Computed values

SevenNet-0 (machine-learned potential) run on Pb2Sb2O7 (C2/m), on the lattice of Ca2Sb2O7 (remark: without LO-TO splitting) finished: ω_max(Γ) = 846 1/cm
PET-OMAD-S (machine-learned potential) run on wurtzite cadmium monosulfide (P63mc), -2.25% axial strain along [1-100] at fixed cross-section (remark: without LO-TO splitting) finished: ω_max(Γ) = 305 1/cm; vs observed: CdS (F-43m): highest zone-centre phonon 246 cm⁻¹ (film, 4.1 nm, 100 K, in situ resonant Raman)